Crystal; Space group; experiment; Functional; Volume [Å^3/atom]
zinc-blende CdTe; F-43m; volume 34.01 Å³/atom (diffraction); DFT (PBE); 36.8